DFT results

We ran r²SCAN+rVV10 on Hg₂PbSe₄Tl₂ (C2/m) and found that its theoretical minimum direct energy gap is 0.97 eV and its bandgap calculated with spin–orbit coupling (SOC) is 0.61 eV.

We ran DFT-r2SCAN on HgScNpO6 (P312) and found that its theoretical minimum direct energy gap is 1.22 eV and its bandgap calculated with spin–orbit coupling (SOC) is 0.71 eV.

We ran DFT-HSE06 on AgCaTe₃Y (C2/m) and found that its theoretical minimum direct energy gap is 1.10 eV, its bandgap calculated with spin–orbit coupling (SOC) is 0.82 eV and its theoretical Eg^dir (with SOC) is 1.03 eV.

When MgTe (F-43m) is measured, the band gap is 3.5 eV (quoted in the Experimental column of Table 1). When MgTe (phase not stated) is measured, the band gap is 3.5 eV (approximate value). When MgTe (I4/m) is calculated with DFT-HSE06, the theoretical minimum direct energy gap is 3.30 eV, the bandgap calculated with spin–orbit coupling (SOC) is 3.11 eV and the theoretical Eg^dir (with SOC) is 3.11 eV.

When K₂O₂Pt (Cmc2₁) is calculated with DFT-HSE06, the theoretical minimum direct energy gap is 3.63 eV, the bandgap calculated with spin–orbit coupling (SOC) is 3.50 eV and the theoretical Eg^dir (with SOC) is 3.62 eV.

When Mn₃O₁₆P₄V (Pm) is calculated with DFT-HSE06, the theoretical minimum direct energy gap is 1.73 eV.

We ran DFT-HSE06 on Ra2CaPoO6 (Fm-3m) and found that its theoretical minimum direct energy gap is 3.12 eV, its bandgap calculated with spin–orbit coupling (SOC) is 3.16 eV and its theoretical Eg^dir (with SOC) is 3.16 eV.

When Li6NI2F (Pmmn) is calculated with DFT-HSE06, the theoretical minimum direct energy gap is 3.30 eV, the bandgap calculated with spin–orbit coupling (SOC) is 3.16 eV and the theoretical Eg^dir (with SOC) is 3.25 eV.

When RbKAu4P2 (I-4m2) is calculated with DFT-HSE06, the theoretical minimum direct energy gap is 0.96 eV, the bandgap calculated with spin–orbit coupling (SOC) is 0.80 eV and the theoretical Eg^dir (with SOC) is 0.80 eV.

When LiAcOS (P4/nmm) is calculated with DFT-HSE06, the theoretical minimum direct energy gap is 4.19 eV, the bandgap calculated with spin–orbit coupling (SOC) is 4.09 eV and the theoretical Eg^dir (with SOC) is 4.09 eV.

We ran DFT-HSE06 on BiSc2TaO8 (Cmmm) and found that its theoretical minimum direct energy gap is 1.90 eV, its bandgap calculated with spin–orbit coupling (SOC) is 1.95 eV and its theoretical Eg^dir (with SOC) is 1.95 eV.

When MnNa₄O₄ (P1̄) is calculated with DFT-HSE06, the theoretical minimum direct energy gap is 2.53 eV.

When Br₂FIn (C2/m) is calculated with DFT-HSE06, the theoretical minimum direct energy gap is 4.08 eV and the bandgap calculated with spin–orbit coupling (SOC) is 3.88 eV.

When AlBaH₅ (Pna2₁) is calculated with DFT-HSE06, the theoretical minimum direct energy gap is 3.80 eV and the bandgap calculated with spin–orbit coupling (SOC) is 3.65 eV.

Experimentally, Ba2F2S3Sn (orthorhombic) has a band gap of 3.21 eV (powder). We ran DFT-HSE06 on Ba₂F₂S₃Sn (Pnma) and found that its theoretical minimum direct energy gap is 3.46 eV, its bandgap calculated with spin–orbit coupling (SOC) is 3.42 eV and its theoretical Eg^dir (with SOC) is 3.42 eV.

We ran DFT-HSE06 on Se₃TlYZn (Cmcm) and found that its theoretical minimum direct energy gap is 2.76 eV, its bandgap calculated with spin–orbit coupling (SOC) is 2.54 eV and its theoretical Eg^dir (with SOC) is 2.64 eV.